Computed values

ScIn(PO4)2 (I-4m2, no. 119) was studied in DFT (r2SCAN), where its ε∞ equals 3.40, its ionic contribution to the dielectric constant equals 6.75, its real part of the refractive index equals 1.84, its refractive index anisotropy (Δn) equals 0.101, its sub-bandgap reflectance equals 0.088 and its electronic polarizability equals 13.7 Å³ per formula unit.

Within hybrid DFT (HSE06), BaY4Si5O17 (P21/m) is found to have an ε∞ of 2.94, a real part of the refractive index of 1.72, a refractive index anisotropy (Δn) of 0.027, a sub-bandgap reflectance of 0.069 and an electronic polarizability of 33.9 Å³ per formula unit.

6H-Ba4Ta2O9 (P6_3/m, no. 176) was studied in hybrid DFT (HSE06), where its ε∞ equals 3.46, its real part of the refractive index equals 1.86, its refractive index anisotropy (Δn) equals 0.102, its sub-bandgap reflectance equals 0.091 and its electronic polarizability equals 28.6 Å³ per formula unit.

Within hybrid DFT (HSE06), GeNb2O6 (R3, no. 146) is found to have an ε∞ of 4.84, a real part of the refractive index of 2.20, a refractive index anisotropy (Δn) of 0.024, a sub-bandgap reflectance of 0.141 and an electronic polarizability of 16.5 Å³ per formula unit.

6H-Ba4Sb2O9 was studied in hybrid DFT (HSE06), where its ε∞ equals 3.38, its real part of the refractive index equals 1.84, its refractive index anisotropy (Δn) equals 0.027, its sub-bandgap reflectance equals 0.087 and its electronic polarizability equals 27.9 Å³ per formula unit.

Within hybrid DFT (HSE06), BaMoF5 (C2/c, no. 15) is found to have an ε∞ of 2.15, a real part of the refractive index of 1.47, a refractive index anisotropy (Δn) of 0.013, a sub-bandgap reflectance of 0.036 and an electronic polarizability of 9.08 Å³ per formula unit.

3R-MoTe2 (R3m) was studied in r2SCAN and r2SCAN+rVV10, where its ε∞ equals 15.5, its ionic contribution to the dielectric constant equals 1.10, its real part of the refractive index equals 3.94, its refractive index anisotropy (Δn) equals 1.419, its sub-bandgap reflectance equals 0.354 and its electronic polarizability equals 15.3 Å³ per formula unit. Experimentally, MoTe2 (2H, P63/mmc) has an electronic permittivity of 20.3 (in the basal plane, infrared reflectivity) and a refractive index of 3.3 (at 1550 nm, along c, spectroscopic ellipsometry). Experimentally, MoTe2 (P63/mmc) has a size of the birefringence of 1.54 (roughly, negative, for light of 1,550 nm, by spectroscopic ellipsometry, on exfoliated multilayer flakes).

BaSn2S4 (Pnma, no. 62) was studied in hybrid DFT (HSE06), where its ε∞ equals 5.26, its real part of the refractive index equals 2.29, its refractive index anisotropy (Δn) equals 0.250, its sub-bandgap reflectance equals 0.154 and its electronic polarizability equals 30.8 Å³ per formula unit.